## Sc3ZrCu2 (P4/mmm, No. 123), +2.4% biaxial strain in the (001) plane, other dimensions held
LDA (VWN) results
computed electronic band gap: 0.00 eV

## CaAuSi (P4/nmm)
GAM results
E_f: -0.14 eV atom⁻¹

## Sc3Se2S (Immm, No. 71), +2% uniaxial strain along [001], other dimensions held
PBEsol results
density of states within about 0.2 eV of the Fermi energy: 0.534 states/eV per atom
elastic strain energy: 3.310 meV per atom
σ_uniaxial (tensile > 0): 2.752 GPa

## RbIrS2 (R-3m, No. 166)
MACE-MPA-0+D3(BJ) (machine-learned potential) results
elastic constant C44: 31.34 GPa
ν_H: 0.282
longitudinal acoustic velocity (polycrystalline average): 4.202 km/s
S-wave velocity of the polycrystalline material: 2.316 km/s
Debye temperature from elastic wave velocities: 279.0 K

## NaCuC2 (P4/mmm, No. 123)
LDA results
lowest Γ-point phonon frequency excluding acoustic modes (imaginary reported as negative): 92.76 cm^-1

## Ti2CuAg3 (P-6m2, No. 187), +1.5% biaxial strain in the (11-20) plane, other dimensions held
EAM (force field) results
elastic strain energy: 6.075 meV per atom
average of the two in-plane principal stresses (tension taken as positive): 3.679 GPa

## BaAl2Po4 (I422, No. 97)
r2SCAN+rVV10 results
atomic volume: 37.5 A^3/atom

## tetragonal Fe2B (I4/mcm)
PBEsol results
density of states within about 0.4 eV of the Fermi energy: 0.873 states/eV per atom
spin polarization near the Fermi level: -4.70 %
max. atomic spin moment m_s: 1.697 μB
expt.: ordered moment 1.9 μB (tetragonal CuAl2-type, for Fe)

## ZnLi2SiS4 (Pmn21, No. 31)
PBEsol results
compression modulus: 47 GPa

## ordered Hf0.5Zr0.5Rh3 (P4/mmm, No. 123)
PET-OMat-S (machine-learned potential) results
compression modulus: 217 GPa

## PbMgSSe (C2/m, No. 12)
rVV10 results
remark: doubtful: it includes the strain energy of another functional's geometry
E_f: -0.98 eV atom⁻¹

## Ni3Ga2Zn (P-3m1, No. 164)
SCAN results
atomic volume: 11.6 A^3/atom

## ScHf2Ir3 (P4/mmm, No. 123)
HSE06 results
compression modulus: 196 GPa

## α-BiFeO3, -1.5% uniaxial strain along [0001]
TM results
max. atomic spin moment m_s: 3.754 μB
elastic strain energy: 1.358 meV per atom
σ_uniaxial (tensile > 0): -2.027 GPa
expt.: unstrained BiFeO3 (R3c): ordered moment 3.8 μB (for Fe, approximate)

## LiRh2Sn (Fm-3m, No. 225)
HSE06 results
remark: without LO-TO splitting
top zone-centre optical mode: 405 cm^-1

## Ga3BN2P2 (P-4m2, No. 115)
r2SCANh results
computed electronic band gap: 1.07 eV

## Ti3PtS4Se2Te2 (P1)
rVV10 results
computed electronic band gap: 0.00 eV

## Mo2BGe (P63/mmc, No. 194)
rev-vdW-DF2 results
density of states within about 0.2 eV of the Fermi energy: 0.458 states/eV per atom

## Y3Rh2In (P4/mmm, No. 123)
PBEsol results
electrical resistivity at 300 K: 21.0 uOhm cm

## ordered ZnSe0.8Te0.2 (I-4m2, No. 119), +1% biaxial strain in the (100) plane
HSE06 results
c-axis length: 29.17 Å
ρ_calc: 5.201 g/cm³
mean NN distance: 2.502 Å
minimum distance from Te to its nearest neighbors: 2.623 Å
first-shell Te bond distance (max.): 2.630 Å
out-of-plane strain ε_⊥ for the (100) orientation: -0.684 %

## NaTbO2 (I41/amd, No. 141)
r2SCAN results
max. atomic spin moment m_s: 5.884 μB

## Sr2MnSnO6 (I4/m, No. 87), -1.2% biaxial strain in the (001) plane
HSE06 results
lowest Γ-point phonon frequency excluding acoustic modes (imaginary reported as negative): 79.52 cm^-1

## Mg2TiTaN4 (P2/m)
SCAN results
remark: doubtful: it includes the strain energy of another functional's geometry
E_f: -1.48 eV atom⁻¹

## VNi (P21/m, No. 11), -1.6% uniaxial strain along [010]
OFR2 results
density of states within about 0.2 eV of the Fermi energy: 1.211 states/eV per atom
average Fermi velocity: 2.514 10⁵ m/s
elastic strain energy: 3.072 meV per atom
σ_uniaxial (tensile > 0): -5.030 GPa

## Cd3Zn2STe4 (Cm), -2.4% biaxial strain in the (010) plane
vdW-DF3-opt2 results
computed direct gap E_g,dir: 0.675 eV

## Pb2H2O2ClBr (P3m1, No. 156)
HSE06+BSE results
n(589 nm) with excitonic effects: 2.443

## ordered LiHgP0.5Sb0.5 (R3m, No. 160), -1.5% uniaxial strain along [1-100]
r2SCAN results
unit-cell parameter a: 4.492 Å
c-axis length: 22.28 Å
ρ_calc: 7.189 g/cm³
mean NN distance: 2.669 Å
minimum distance from Hg to its nearest neighbors: 2.616 Å
first-shell Hg bond distance (max.): 3.144 Å

## MgZn5S4Se2 (P3m1)
PBEsol results
remark: without LO-TO splitting
top zone-centre optical mode: 368 cm^-1

## HfRu2In (P4/mmm)
HSE06 results
density of states within about 0.2 eV of the Fermi energy: 0.389 states/eV per atom
average Fermi velocity: 5.820 10⁵ m/s

## ZrNbSi (Ima2)
HSE06 results
computed electronic band gap: 0.00 eV

## Cs2PbF6 (P-3m1, No. 164), at 3 GPa
PBEsol results
computed electronic band gap: 3.75 eV

## ZrAs2O6F2 (P-3m1, No. 164), at 4 GPa
evGW@r2SCAN results
computed direct gap E_g,dir: 7.450 eV